formula, symmetry, case, functional, result, experiment
HfZrPtS6, P3m1, -, rVV10, theoretical smallest direct gap 1.184 eV, -
Al₂As₄Sr₃, "C2/c, No. 15", -0.75% biaxial strain in the (100) plane, TASK, theoretical smallest direct gap 2.210 eV, -
AsHSr, "R3m, No. 160", on the lattice of SrPH, WC, theoretical smallest direct gap 1.387 eV, -
AgCl₆Cs₂Rh, "Fm3̄m, No. 225", on the lattice of Cs2KRhCl6, HSE06 hybrid DFT, theoretical smallest direct gap 2.304 eV, -
ordered Cd₀.₆Mg₀.₄Se, "R3m, No. 160", +3.6% shear strain between [1-100] and [11-20], HSE06 hybrid DFT, theoretical smallest direct gap 1.854 eV; E_strained − E_unstrained 2.189 meV/atom; shearing stress 0.697 GPa, -
AgC₂Rb, "P4/mmm, No. 123", -, HSE06 hybrid DFT, theoretical smallest direct gap 3.796 eV, -
ordered Al₀.₆Ga₀.₄P₀.₂As₀.₈, "Imm2, No. 44", at 1 GPa, TPSS, theoretical smallest direct gap 1.482 eV, -
wurtzite boron phosphide, -, -, DFT-LDA, theoretical smallest direct gap 2.721 eV, "BP (F-43m): smallest direct gap = 4.25 eV (film, photo- and electroreflectance)"
Cu₂GeO₄, "C2/c, No. 15", -1.2% uniaxial strain along [100], r2SCAN+D3(BJ), theoretical smallest direct gap 1.627 eV, -
Li2Al2SSe3, C2, -, DFT (PBEsol), theoretical smallest direct gap 2.969 eV, -
Ag₂MgSe₄Sn, "I4̄, No. 82", -, GW (G0W0@r2SCAN), theoretical smallest direct gap 1.311 eV, -
AuLaO₂, "R3̄m, No. 166", +1.5% biaxial strain in the (0001) plane, DD-r2SCANH, theoretical smallest direct gap 4.466 eV, -
Hf2Sn3S10, P-3m1, +3.6% shear strain between [11-20] and [0001], HSE06+D3(BJ), theoretical smallest direct gap 2.467 eV, -
ordered YSc₀.₅Ga₀.₅N₂, "R3m, No. 160", -, LAK, theoretical smallest direct gap 1.984 eV, -
O₄SnZr, "I4̄m2, No. 119", "+2.4% biaxial strain in the (001) plane, other dimensions held", B3PW91, theoretical smallest direct gap 5.072 eV, -
S₂Se₄Sn₃, "Cm, No. 8", +0.5% biaxial strain in the (001) plane, DD-r2SCANH, theoretical smallest direct gap 1.711 eV, -